DFT results

Task: estimate the PBE result for AlB2-type tantalum diboride (No. 191).
Answer: average volume per atom 9.1 Å³ per atom
In experiments on it, the volume is 8.93 Å³/atom (diffraction).

Task: estimate the LDA result for rhombohedral GaTlPAs (No. 160).
Answer: average volume per atom 24.2 Å³ per atom

Task: estimate the r2SCAN result for rhombohedral VTiC$_2$ (No. 166).
Answer: average volume per atom 9.5 Å³ per atom

Q: What does LDA give for MgCdSe2 (P3m1)?
A: The average volume per atom is 26.2 Å³ per atom.

Q: What does r2SCAN give for trigonal Sn$_3$Ag (No. 164)?
A: The average volume per atom is 24.7 Å³ per atom.

Q: What does PBE give for IrCu (P-6m2)?
A: The average volume per atom is 13.5 Å³ per atom.

Task: estimate the GFN1-xTB (tight binding) result for wurtzite boron monophosphide (at 3 GPa).
Answer: average volume per atom 11.8 Å³ per atom
As measured, BP (F-43m) at ambient pressure has a volume of 11.68 Å³/atom (diffraction).

Task: estimate the PET-OMat-S (machine-learned potential) result for trigonal WSi$_2$C$_3$ (No. 156).
Answer: average volume per atom 11.3 Å³ per atom

Task: estimate the PBEsol result for tetragonal ordered HgTe$_{0.5}$Se$_{0.5}$ (No. 115).
Answer: average volume per atom 31.8 Å³ per atom

Q: What does PBEsol give for delafossite copper scandium oxide (No. 166)?
A: The average volume per atom is 12.5 Å³ per atom.
When it is measured, the volume is 12.75 Å³/atom (diffraction).

Task: estimate the r2SCAN result for half-Heusler AlLiSi (at 10 GPa).
Answer: average volume per atom 15.3 Å³ per atom
Measurements on AlLiSi (F-43m) at ambient pressure find a volume of 17.38 Å³/atom (diffraction).

Q: What does PBEsol give for cubic palladium (No. 225)?
A: The average volume per atom is 14.5 Å³ per atom.
Experiment gives Pd (Fm-3m) a volume of 14.75 Å³/atom (diffraction).

Q: What does MACE-MPA-0 (machine-learned potential) give for beta-cristobalite-like carbon dioxide?
A: The average volume per atom is 8.0 Å³ per atom.
In the lab, CO2 (Pa-3) shows a volume of 14.82 Å³/atom (150 K, diffraction).

Task: estimate the GFN1-xTB (tight binding) result for trigonal carborundum (No. 156) (+1.5% biaxial strain in the (0001) plane).
Answer: average volume per atom 11.8 Å³ per atom
Measurements on unstrained SiC (51-layer polytype, R3m) find a volume of 10.34 Å³/atom (diffraction).

Q: What does r2SCAN give for hexagonal ruthenium monosilicide (No. 194)?
A: The average volume per atom is 14.1 Å³ per atom.

Q: What does PBEsol give for half-Heusler lithium zinc arsenide (at 4 GPa)?
A: The average volume per atom is 16.1 Å³ per atom.

Q: What does r2SCAN give for B1 hafnium monocarbide?
A: The average volume per atom is 12.4 Å³ per atom.

Task: estimate the PBE result for TiTaC2 (R-3m).
Answer: average volume per atom 10.7 Å³ per atom

Q: What does r2SCAN give for rhombohedral NaNCSe (No. 160)?
A: The average volume per atom is 21.5 Å³ per atom.

Task: estimate the PBEsol result for rock-salt ScP (Fm-3m) (at 4 GPa).
Answer: average volume per atom 17.4 Å³ per atom
In experiments on ScP (Fm-3m) at ambient pressure, the volume is 18.74 Å³/atom (diffraction).

Q: What does LDA give for TaVN (P3m1)?
A: The average volume per atom is 11.6 Å³ per atom.

Q: What does PBE give for antifluorite disodium oxide?
A: The average volume per atom is 14.6 Å³ per atom.
When it is measured, the volume is 14.25 Å³/atom (diffraction).

Task: estimate the PBEsol result for zinc-blende gallium(III) antimonide (No. 216).
Answer: average volume per atom 28.6 Å³ per atom

Task: estimate the PET-OMat-S+D3(BJ) (machine-learned potential) result for cubic zinc(II) selenide (-2% biaxial strain in the (001) plane).
Answer: average volume per atom 22.3 Å³ per atom
Measurements on unstrained ZnSe (F-43m) find a volume of 22.76 Å³/atom (diffraction).